Computed values

[DFT-PBE] Ti2MoFe (P2/m), -1% uniaxial strain along [001]: average volume per atom = 15 Å^3/atom
[DFT-PBE] Ni₉PrMg₂ (R-3m): average volume per atom = 14 Å^3/atom
[DFT-r2SCAN] Na₂O (P6₃/mmc): average volume per atom = 13 Å^3/atom; vs experiment: Na2O (Fm-3m): volume 14.25 Å³/atom (diffraction)
[SCAN] BiTh₂N₂ (I4/mmm): average volume per atom = 23 Å^3/atom; vs experiment: volume 22.62 Å³/atom (diffraction)
[PET-OMat-S (machine-learned potential)] Ti2Fe4SnC (R-3m): average volume per atom = 12 Å^3/atom
[DFT-PBEsol] rocksalt PbTe (Fm-3m): average volume per atom = 33 Å^3/atom; vs experiment: volume 33.90 Å³/atom (diffraction)
[DFT-r2SCAN] SiC (I-4m2), -2% biaxial strain in the (001) plane: average volume per atom = 10 Å^3/atom; vs experiment: unstrained SiC (R3m): volume 10.35 Å³/atom (diffraction)
[PET-OMAD-S (machine-learned potential)] ordered Nb₀.₅Ta₀.₅P (P-6m2), [1-100] axis strained uniaxially by -2%: average volume per atom = 15 Å^3/atom
[SevenNet-l3i5 (machine-learned potential)] NiMn₃N (Pm-3m), [001] axis strained uniaxially by +0.75%: average volume per atom = 11 Å^3/atom; vs experiment: unstrained NiMn3N (Pm-3m): volume 11.74 Å³/atom (diffraction)
[MACE-MPA-0 (machine-learned potential)] VTi₃O₈ (Cm), (001) plane strained biaxially by -1%: average volume per atom = 12 Å^3/atom
[MACE-MPA-0+D3(BJ) (machine-learned potential)] Janus SnSSe: average volume per atom = 24 Å^3/atom
[DFT-PBE] rocksalt GeS: average volume per atom = 20 Å^3/atom; vs experiment: GeS (Pnma): volume 20.54 Å³/atom (diffraction)